DFT (r2SCAN) run on Eu₂SiS₄ (P2₁/m) finished: cell volume per atom = 23.7 Å³ per atom [experiment: volume 23.94 Å³/atom (diffraction)]
DFT (r2SCAN) run on PbFe2(AsO4)2(OH)2 (C2/m) finished: cell volume per atom = 11.6 Å³ per atom [experiment: volume 11.50 Å³/atom (diffraction)]
DFT (r2SCAN) run on LiAl(SO₄)₂ (C2) finished: mass per unit volume = 2.16 g/cm³, energy relative to competing phases = 58 meV atom⁻¹, atomization energy per atom = 4.78 eV/atom
DFT (r2SCAN) run on Li₃TcO₅ (P-1) finished: total magnetic moment per atom = 0.00 Bohr magnetons per atom
r²SCAN+U run on Ba₁₂Cr₁₀O₂₅(BO₃)₂ (R3) (remark: the magnetic order is undecided) finished: total magnetic moment per atom = 0.00 Bohr magnetons per atom
DFT (PBE) run on CaCrF₄ (I4₁md) finished: total magnetic moment per atom = 0.67 Bohr magnetons per atom
r²SCAN+rVV10 run on NpTeSe (Immm) finished: cell volume per atom = 28.4 Å³ per atom
DD-r²SCANH with spin-orbit coupling run on Rh₂O₃ (R-3m) finished: calculated band gap Eg = 0.93 eV [experiment: Rh2O3 (I, R-3c): band gap 1.4 eV]
r²SCAN+rVV10 run on Te₁₅Br₂Cl₂ (C2) finished: calculated band gap Eg = 0.76 eV
hybrid DFT (HSE06) run on La₂MnN₃ (Immm) finished: ΔEf = -1.08 eV/atom
r²SCAN+rVV10 run on K2Hg3Ge2S8 (C2) finished: mass per unit volume = 4.68 g/cm³, energy relative to competing phases = -16 meV atom⁻¹, atomization energy per atom = 3.11 eV/atom [experiment: K2Hg3Ge2S8 (α, orthorhombic, Aea2): density 4.674 g/cm³ (from X-ray cell)]
r²SCAN+rVV10 run on Ba₂Eu₂Bi₂O (I4/mmm) finished: mass per unit volume = 7.38 g/cm³, energy relative to competing phases = -59 meV atom⁻¹, atomization energy per atom = 4.24 eV/atom, D(EF) = 0.07 per eV per atom
r²SCAN+U run on Ba₃Sr₂Fe₃O₁₀(O₂) (P4/mmm) finished: ΔEf = -2.28 eV/atom
hybrid DFT (HSE06) run on AgCu(NO₂)₂ (C2/m) finished: calculated smallest direct gap = 2.31 eV
DFT (r2SCAN) run on BaBe(BF₄)F₃ (R3m) finished: mass per unit volume = 3.50 g/cm³, energy relative to competing phases = 93 meV atom⁻¹, atomization energy per atom = 5.36 eV/atom
r²SCAN+rVV10 run on Li₄Yb₃SnBi₂ (I4mm) finished: cell volume per atom = 23.8 Å³ per atom
DFT (PBE) run on LiAuS (Fddd) finished: cell volume per atom = 19.5 Å³ per atom [experiment: volume 18.69 Å³/atom (153 K, diffraction)]
G0W0 from r²SCAN run on BeSO₄ (I-43d) finished: calculated direct–fundamental quasiparticle gap difference (G₀W₀, electron–hole interaction neglected) = 0.05 eV
DFT (r2SCAN) run on NaMnNi₂P₂ (P-3m1) finished: mass per unit volume = 4.78 g/cm³, energy relative to competing phases = 76 meV atom⁻¹, atomization energy per atom = 3.95 eV/atom, D(EF) = 0.32 per eV per atom
DFT (r2SCAN) run on Ti₂TaCo₆Ge₃ (P-3m1) finished: maximum atomic magnetic moment μ_max = 1.29 μB, μ_0M_s = 0.54 T, unsigned degree of spin polarisation at EF = 100 %, energy by which FM order is favored over the best competing order = 122 meV per magnetic atom
DFT (r2SCAN) run on LaCo₂Al₉ (P6/mmm) finished: cell volume per atom = 17.1 Å³ per atom
DFT (PBE) run on CuNi2S4 (Fd-3m) finished: total magnetic moment per atom = 0.00 Bohr magnetons per atom
DFT (r2SCAN) run on LaNi₃Mn₄O₁₂ (P1) (remark: the magnetic order is undecided) finished: maximum atomic magnetic moment μ_max = 2.64 μB, μ_0M_s = 0.00 T, energy by which FM order is favored over the best competing order = -74.2 meV per magnetic atom
r²SCAN+rVV10 run on Hg₂PtI₆ (P2₁/c) finished: ΔEf = -0.25 eV/atom